Task: estimate the rev-vdW-DF2 result for hexagonal B2NSb (#187) (remark: doubtful).
Answer: c-axis lattice parameter 6.402 Å

Task: estimate the DFT (PBEsol) result for rhombohedral ZnCdS2 (#160) ((10-10)-plane biaxial strain: -1%).
Answer: c-axis lattice parameter 19.36 Å, calculated density 4.626 g/cm^3, average nearest-neighbour interatomic distance 2.362 Å, d_min(S–first shell) 2.301 Å, largest S–ligand distance in the first coordination shell 2.501 Å and out-of-plane strain ε_⊥ for the (10-10) orientation 1.040 %

Q: What does DFT (PBE) give for tetragonal PZT 50/50 (#99) ((100)-plane biaxial strain: -1.2%)?
A: The c-axis lattice parameter is 8.804 Å, the calculated density is 7.671 g/cm^3, the average nearest-neighbour interatomic distance is 2.067 Å, the d_min(Pb–first shell) is 2.497 Å, the largest Pb–ligand distance in the first coordination shell is 2.551 Å and the out-of-plane strain ε_⊥ for the (100) orientation is 0.925 %.

Q: What does DFT (PBEsol) give for tetragonal Bi4Au2YLa (#99) (+1% [100] uniaxial strain)?
A: The c-axis lattice parameter is 9.602 Å, the calculated density is 11.57 g/cm^3, the average nearest-neighbour interatomic distance is 3.106 Å, the d_min(Bi–first shell) is 2.943 Å, the largest Bi–ligand distance in the first coordination shell is 3.874 Å and the mean lateral strain ε_lat is -0.375 %.

Task: estimate the PBE+D3(BJ) result for trigonal Zr2Se3Te (#164) (remark: doubtful).
Answer: c-axis lattice parameter 24.72 Å

Task: estimate the DFT (PBE) result for hexagonal titanium dioxide (#180) ((10-10)-plane biaxial strain: -1%).
Answer: c-axis lattice parameter 6.261 Å, calculated density 2.209 g/cm^3, average nearest-neighbour interatomic distance 1.818 Å, d_min(O–first shell) 1.816 Å, largest O–ligand distance in the first coordination shell 1.821 Å and out-of-plane strain ε_⊥ for the (10-10) orientation 1.282 %
As measured, unstrained TiO2 (phase not stated) has a density of 4.26 g/cm³ (theoretical density).

Task: estimate the DFT (PBE) result for NiAs-type manganese telluride (remark: not the ground state; doubtful).
Answer: c-axis lattice parameter 5.917 Å
Experimentally, it has a = 4.12, c = 6.69 Å (NiAs type).

Task: estimate the r2SCAN meta-GGA result for KYS2 (R-3m) (+1.5% uniaxial strain along [11-20]).
Answer: c-axis lattice parameter 21.87 Å, calculated density 3.059 g/cm^3, average nearest-neighbour interatomic distance 2.867 Å, d_min(K–first shell) 3.190 Å, largest K–ligand distance in the first coordination shell 3.199 Å and mean lateral strain ε_lat -0.368 %
Experimentally, unstrained KYS2 (R-3m) has c = 21.884 Å (X-ray diffraction).

Q: What does rev-vdW-DF2 give for tetragonal As4PI (#99) (remark: doubtful)?
A: The c-axis lattice parameter is 11.56 Å.

Q: What does DFT (PBE) give for tetragonal Pb2CGe (#115) (remark: doubtful)?
A: The c-axis lattice parameter is 6.272 Å.

Task: estimate the DFT (PBEsol) result for tetragonal TiSnBa2O6 (#123) (+0.5% [100] uniaxial strain).
Answer: c-axis lattice parameter 8.088 Å, calculated density 6.642 g/cm^3, average nearest-neighbour interatomic distance 2.166 Å, d_min(O–first shell) 1.944 Å, largest O–ligand distance in the first coordination shell 2.099 Å and mean lateral strain ε_lat -0.123 %

Q: What does r2SCAN meta-GGA give for smithsonite (ZnCO3) (R-3c) (remark: doubtful)?
A: The c-axis lattice parameter is 14.95 Å and the mean Zn-site bond distance (CN = 6) is 2.109 Å.
Experimentally, it has a = 4.66, c = 15.02 Å (smithsonite).